When Ti4InSnC2 in P-6m2 is calculated with DFT-r2SCAN, the D(E) averaged from about 0.2 eV below to about 0.2 eV above E_F is 0.358 states/eV per atom, the Hill-averaged shear modulus G_H is 104.6 GPa, the isotropic Young's modulus in the Voigt–Reuss–Hill (VRH) scheme is 251.9 GPa, the elastic tensor component C11 is 294.6 GPa, the elastic tensor component C12 is 78.60 GPa and the elastic tensor component C13 is 64.40 GPa. When Zr2N2O in I4/mmm, tetragonal is calculated with GLLB-SC (remark: doubtful), the hole effective mass m_h* harmonically averaged over directions is 0.879 m₀. When Y4Te3S4 in C2/m, monoclinic is calculated with DFT-r2SCAN, the conduction-band effective mass is 0.38 m₀. When W2VS3Se3 in Cm, monoclinic (biaxially strained by +1.5% in the (100) plane) is calculated with r2SCAN+D3(BJ), the atomic volume is 19 A^3/atom. We ran DFT-HSE06 on H4MnAs3NS6 in R3, rhombohedral (biaxially strained by +1.5% in the (0001) plane) and found that its maximum site-projected spin moment is 4.564 μ_B, its E_strained − E_unstrained is 1.533 meV atom⁻¹ and its avg. in-plane stress (+ = tension) is 0.840 GPa. When VPd3 in P63/mmc, hexagonal is calculated with DFT-r2SCAN, the D(E) averaged from about 0.2 eV below to about 0.2 eV above E_F is 0.686 states/eV per atom, the degree of spin polarisation around E_F is 61.14 %, the Hill-averaged shear modulus G_H is 61.79 GPa, the isotropic Young's modulus in the Voigt–Reuss–Hill (VRH) scheme is 166.0 GPa, the elastic tensor component C11 is 266.6 GPa and the elastic tensor component C12 is 127.0 GPa. As measured, VPd3 (I4/mmm) has a shear modulus of 75.5 GPa (ultrasonic sound velocities at 10 MHz). When Zr2CoPtSi2 in C2/m is calculated with DFT-HSE06, the Debye temperature derived from elastic moduli is 489.4 K. We ran PET-OMat-S (machine-learned potential) on CaSc2Te4 in I422, tetragonal (remark: without LO-TO splitting) and found that its highest phonon wavenumber at q = 0 (without LO–TO splitting) is 255 1/cm. We ran DFT-r2SCAN on YScO3 in Pmn21 and found that its calculated E_gap is 2.7 eV. When YScO3 (amorphous) is measured, the band gap is 6.0 eV (film). We ran DFT-HSE06 on Ti6Sc2N in P-3m1, trigonal and found that its lowest q = 0 optical phonon frequency ν_opt (minus sign if imaginary) is 129.4 1/cm. We ran DFT (LDA) on C8H4N2S2 in P21/c (at 3 GPa) and found that its calculated E_gap is 2.6 eV. We ran DFT-r2SCAN on Zr2OsSi2 in C2/m, monoclinic (same cell size and shape as Zr2FeSi2) and found that its Debye temperature derived from elastic moduli is 479.8 K.